DFT results

| compound | symmetry | case | theory | remark | result | experiment |
|---|---|---|---|---|---|---|
| Ba4Mg2BiAsSb2 | Pm | - | DFT (PBEsol) | - | lowest ω_opt(Γ) (< 0 if imaginary) 43.95 cm^-1 | - |
| AgCdSn2Sr | I-4m2 | - | DFT (r2SCAN) | - | ρ0λ along c 31.24 10⁻¹⁶ Ω m² | - |
| BeHg5Se4Te2 | P3m1 | - | DFT (r2SCAN) | - | lowest ω_opt(Γ) (< 0 if imaginary) 12.53 cm^-1 | - |
| Pb5Si3 | Amm2 | - | DFT (r2SCAN) | - | E_form 0.34 eV per atom | - |
| HgPd3 | I4/mmm | constrained to the Pd3In lattice | HSE12s | - | D(E) averaged from about 0.2 eV below to about 0.2 eV above EF 0.313 states/eV per atom; Fermi-surface average of vF 3.274 10⁵ m/s | - |
| Al2As3Bi2In3 | R3m | constrained to the In3Al2As3Sb2 lattice | hybrid DFT (HSE06) | - | calculated band gap 0.00 eV | - |
| LuCoPO | P4/nmm | - | LDA (VWN) | - | magnetic moment 0.08 μB per atom | - |
| EuNi3 | R-3m | - | SevenNet-0 (machine-learned potential) | - | incompressibility 93 GPa | - |
| IrSbZr | F-43m | - | SCAN | - | atomic volume 20.6 Å³ per atom | - |
| rock-salt indium(II) selenide | Fm-3m | +3% strain along the [001] axis, no transverse cell relaxation | DFT-LDA | - | D(E) averaged from about 0.2 eV below to about 0.2 eV above EF 0.483 states/eV per atom; Fermi-surface average of vF 8.513 10⁵ m/s; E(ε) − E(0) 5.742 meV/atom; uniaxial stress (+ tensile, − compressive) 2.241 GPa | - |
| InGaSSe | Cm | -2.25% biaxial strain in the (001) plane, other dimensions held | MN15 | - | calculated Eg (direct) 3.951 eV | - |
| wurtzite boron monoarsenide | - | - | RPA@r²SCAN | - | relative energy vs. the sphalerite-type polymorph 11.92 meV/atom | - |
| Nb3Mo | Immm | - | DFT (PBEsol) | - | incompressibility 204 GPa | Nb0.75Mo0.25 (alloy, Im-3m): bulk modulus = 188.8 GPa (298 K, ultrasonic pulse superposition) |
| CO3Rb | R-3c | - | DFT (PBEsol) | without LO-TO splitting | highest-frequency Γ mode without LO–TO splitting 1433 cm^-1 | - |
| Sb2SeTe2 | P21/m | - | r²SCAN+D3(BJ) | doubtful: it includes the strain energy of another functional's geometry | E_form -0.11 eV per atom | - |
| As2LaZn2 | P-3m1 | - | DFT (PBEsol) | - | lowest ω_opt(Γ) (< 0 if imaginary) 75.81 cm^-1; 300 K lattice-scattering resistivity in the basal plane 30.66 micro-ohm cm; e-ph resistivity at 300 K (I ∥ c) 243.3 micro-ohm cm; electron-phonon interaction constant lambda 0.494; average distance an electron travels between collisions at 300 K 4.463 nm | - |